| formula | space group | system | functional | remark | result | expt. |
|---|---|---|---|---|---|---|
| CrPtF6 | P-1 | spins alternating (010) planes | hybrid DFT (HSE06) | doubtful: it includes the strain energy of another functional's geometry | energy relative to the FM-initialized state 0.45 meV per Cr atom | - |
| Rh7Co | I4/mmm | - | WC | - | calculated E_gap 0.00 eV | - |
| Au2MgGeS4 | Pmn21 | - | DFT (r2SCAN) | - | calculated E_gap 1.60 eV | - |
| Rb2CaCl2Br2 | I4/mmm | - | SevenNet-l3i5 (machine-learned potential) | - | average volume per atom 36.6 Å³ per atom | - |
| Co5NiAl6 | Cmmm | on the lattice of Ru5NiAl6 | DFT-PBEsol | - | calculated E_gap 0.00 eV | - |
| Sc6Bi2SbTe3 | C2/m | -1.5% biaxial strain in the (001) plane | DFT-PBEsol | - | mean density of states in a window of roughly ±0.4 eV centred on EF 0.538 states/eV per atom; energy relative to the unstrained structure 3.172 meV/atom; average in-plane stress (tensile positive) -1.337 GPa | - |
| Hf5Se4 | I4/m | - | PBEsol+SOC | doubtful: it includes the strain energy of another functional's geometry | ΔHf -1.02 eV atom⁻¹ | - |
| MgScPt4Ga2 | Amm2 | on the lattice of MgScPt4Si2 | optB88-vdW | - | mean density of states in a window of roughly ±0.2 eV centred on EF 0.322 states/eV per atom | - |
| Ac2SiCl2 | P-3m1 | - | LDA (VWN) | doubtful | orientationally averaged effective hole mass (harmonic average) 0.937 m_0 | - |
| COS | R3m | at 4.5 GPa | rVV10 | - | average volume per atom 15.9 Å³ per atom | - |
| Sc2SeTe2 | R-3m | +2.4% biaxial strain in the (0001) plane | v2-sregTM | - | calculated E_gap 0.50 eV | - |
| thortveitite-type Sc2Si2O7 | - | at 5 GPa | hybrid DFT (HSE06) | - | average volume per atom 11.2 Å³ per atom | Sc2Si2O7 (C2/m) at ambient pressure: volume = 11.47 Å³/atom (diffraction) |
| HgSn2Se3 | I4/mmm | - | SCAN | - | average volume per atom 25.8 Å³ per atom | - |
| Ga7P2Bi4Sb | R3m | - | PET-MAD-S 1.6 (machine-learned potential) | - | average volume per atom 28.1 Å³ per atom | - |
| Si-III | - | - | DFT-PBEsol | - | theoretical density 2.583 g/cm³; average nearest-neighbor distance 2.343 Å; a 6.611 Å; average Si-site bond length (4 nearest neighbors) 2.367 Å | density = 2.559 g/cm³ (Si-III (gamma), cubic, metastable, after pressure release), a = 6.636 Å (diffraction) |
| CsRbMgI4 | Cmcm | - | vdW-DF2 | - | average volume per atom 47.0 Å³ per atom | - |